Calculated properties

According to HISS+SOC, the (100) surface of Ag2HgGeSe4 in I-42m (14.7 Å film) has a calculated bandgap of 1.4 eV.
At the PBEsol level, a (100)-oriented surface of LaScPt₂Zn in I-4m2, tetragonal (6.1 Å film) shows a calculated bandgap of 0.0 eV.
At the HSE06 level, the (100) surface of Al2BAs3 in Imm2 (11.2 Å film) shows a calculated bandgap of 1.4 eV.
According to HSE06, a (100)-oriented surface of NiCu₂Al in I-4m2, tetragonal (9.1 Å film) has a calculated bandgap of 0.0 eV.
At the PBEsol level, a (110) surface slab of GdPtSi (about 7 Å thick, with Ni for the outermost Pt) shows a calculated bandgap of 0.0 eV.
At the PBEsol level, a (110)-oriented surface of Au₂Ag₈In in C2/m, monoclinic (7.9 Å film) shows a calculated bandgap of 0.0 eV.
At the HSE06 level, Ga₆NP₄As in R3, rhombohedral shows a calculated bandgap of 1.1 eV.
At the HSE06 level, a (11-20)-oriented surface of PdNiIn₃ in P-3m1, trigonal (4.4 Å film) shows a calculated bandgap of 0.0 eV.
At the HSE06 level, a (11-20)-oriented surface of SrTiF₆ in R-3m, rhombohedral (14.3 Å film) shows a calculated bandgap of 6.8 eV.
At the r²SCAN+D3(BJ) level, Mg2Ag2BiSb in Imma shows a calculated bandgap of 0.0 eV.
According to HSE06, a (11-20)-oriented surface of SrRu₂O₆ in P-31m, trigonal (5.2 Å film) has a calculated bandgap of 1.0 eV. Measurements on bulk SrRu2O6 (P-31m) find a band gap of 0.4 eV (single crystal, 10 K, Ru L3 RIXS).
At the HSEsol level, BaScCuSe₃ in P2₁/m, monoclinic shows a calculated bandgap of 1.3 eV.
At the HSEsol level, a (010)-oriented surface of ordered Sn₀.₄Ge₀.₆S₀.₄Se₀.₆ in Cm, monoclinic (5.9 Å film) shows a calculated bandgap of 0.9 eV.
According to HISS, a (100)-oriented surface of ordered Ga₀.₂Al₀.₈P₀.₄As₀.₆ in I-4m2, tetragonal (4.0 Å film) has a calculated bandgap of 3.0 eV.
According to HSE06, a (100)-oriented surface of Rh₄Ni₃Ge in I4/mmm, tetragonal (7.6 Å film) has a calculated bandgap of 0.0 eV.
According to HSE06, Cu2Hg4Al2TeSe7 in Pm has a calculated bandgap of 0.8 eV.
According to HSE12s, BAl₄PAs₄ in Cm, monoclinic has a calculated bandgap of 1.2 eV.
At the HISS level, TaTi₅In₂ in I4/mmm, tetragonal shows a calculated bandgap of 0.0 eV.
According to HSE06, the (010) surface of TcP3 in Pnma (4.6 Å film) has a calculated bandgap of 0.6 eV.
At the HISS level, DyNiSb₂ in P4/nmm, tetragonal shows a calculated bandgap of 0.0 eV.
According to PBEsol, a (0001)-oriented surface of Mg₃YZn₃ in P6₃/m, hexagonal (4.5 Å film) has a calculated bandgap of 0.0 eV.
At the r²SCAN+SOC level, a (0001)-oriented surface of Mg₈ScPt₆ in R-3, rhombohedral (10.8 Å film) shows a calculated bandgap of 0.0 eV.
According to HISS, the (11-20) surface of Fe2Co3Pd3 in P3m1 (5.3 Å film) has a calculated bandgap of 0.0 eV.
According to PBEsol+DMFT, RuOs₃P₂O₁₀ in C2/m, monoclinic has a calculated bandgap of 0.0 eV.